DFT results

| compound | space group | system | functional | remark | result | experiment |
|---|---|---|---|---|---|---|
| monoclinic ordered La2S1.5Te1.5 | Cm | Sb-on-Te substitution (site 3 of 3), 1 in 9 | r2SCAN0+D4 | - | calculated occupied-unoccupied gap 1.233 eV; total spin magnetic moment of the cell 1 μ_B; maximum local spin moment 0.426 μ_B | - |
| alpha-quartz SiO2 | P3121 | (0001) surface, 5.5 Å film | RPBE | - | valence band maximum below the vacuum level 8.20 eV | SiO2 (amorphous): ionisation energy = 9.4 eV |
| trigonal MnZnS2 | P3m1 | (11-20) facet, 3.8 Å film | GGA-PBEsol | not the ground state | surface formation energy 0.45 J m⁻² | - |
| orthorhombic FeB4 | Pnnm | (010) facet, 10.5 Å film | GGA-PBEsol | doubtful | vacuum work function 5.84 eV | - |
| rhombohedral ordered In0.5Al0.5P0.5Sb0.5 | R3m | (11-20) facet, 6.3 Å film | GGA-PBEsol | - | valence band maximum below the vacuum level 4.90 eV | - |
| BaTiO3 | Cmm2 | N substituting for O (6-fold site), under +2.4% of biaxial strain in the (110) plane, 1 in 18 | GGA-PBE | - | total spin magnetic moment of the cell 1 μ_B; maximum local spin moment 0.550 μ_B | - |
| orthorhombic Nb2CN | Imm2 | neutral C vacancy, 32-atom cell | r2SCAN meta-GGA | - | electronic density of states near the Fermi level (within about 0.4 eV) 0.467 states/eV per atom | - |
| monoclinic ordered Hf0.5Ti0.5Si0.5Ge0.5 | Pm | (010) facet, 16.5 Å film | GGA-PBEsol | - | vacuum work function 3.85 eV | - |
| monoclinic HgPb2Sn | Cm | (010) facet, 6.8 Å film | r2SCAN meta-GGA | - | calculated bandgap 0.00 eV | - |
| orthorhombic ordered Si1.5Ge0.5C | Imm2 | (100) facet, 9.4 Å film | DFT-LDA | - | EA 4.88 eV | - |
| MnBi2Se2Te2 | R3m | sheet, 1 layer | PBE+D3(BJ) | doubtful | EA 4.49 eV | - |
| rhombohedral IrAl3 | R-3m | - | GGA-PBEsol | doubtful | average electron speed at the Fermi level 6.329 10⁵ m/s | - |
| α-GeSe | Pnma | freestanding sheet, 2 layers | r2SCAN meta-GGA | - | valence band maximum below the vacuum level 4.68 eV | GeSe (orthorhombic (GeS-type, Pnma)): ionisation energy = 5.47 eV (photoemission) |
| Hf3Nb5N8 | Pmm2 | As substituting for N (site 2 of 4), 1 in 16 | r2SCAN meta-GGA | doubtful: it includes the strain energy of another functional's geometry | energy of substitution 5.45 eV | - |
| monoclinic In2Ge2O7 | - | - | HSE06@PBE | - | calculated bandgap 3.40 eV | band gap = 4.43 eV |
| Mg2CdZnO4 | P4/mmm | N substituting for O (next to 2 Cd and 4 Mg), 1 in 16 | DFT-LDA | doubtful | total spin magnetic moment of the cell 0.228 μ_B; maximum local spin moment 0.060 μ_B | - |
| hexagonal delafossite ScCuO2 | - | (11-20) facet, 6.5 Å film | GGA-PBE | - | surface formation energy 0.91 J m⁻² | - |
| HfS3 | - | sheet | r2SCAN meta-GGA | - | EA 4.73 eV | - |
| NiSi | Pmmn | neutral Si-on-Ni antisite, 32-atom cell, Ni-rich | MACE-MPA-0 (machine-learned potential) | doubtful: it relaxed to a cell whose proportions differ from the given one's by over 8% | ΔE_f 3.38 eV | - |
| monoclinic BiAlO3 | C2/m | (100) facet, 11.8 Å film | GGA-PBE | - | valence band maximum below the vacuum level 5.88 eV | - |
| GaS | - | Pb-on-Ga substitution in a sheet, 1 in 18 | GGA-PBEsol | doubtful: the moment doesn't fit the electron count, so bands are partly filled on this k-mesh | calculated max. energy gap near E_F 1.380 eV; calculated occupied-unoccupied gap 0.000 eV | - |
| SnSi5C6 | Cm | neutral C vacancy (site 3 of 6), 36-atom cell, from the pure elements | PET-OMAD-S (machine-learned potential) | - | ΔE_f 3.00 eV | - |
| triclinic In4GaAlAs6 | P1 | neutral In vacancy (site 2 of 4), 36-atom cell, from the pure elements | PET-OMat-S (machine-learned potential) | - | ΔE_f 2.95 eV | - |
| cubic KSrNbPO6 | F-43m | neutral H interstitial, 40-atom cell, from the pure elements | GGA-PBEsol | - | ΔE_f 1.68 eV | - |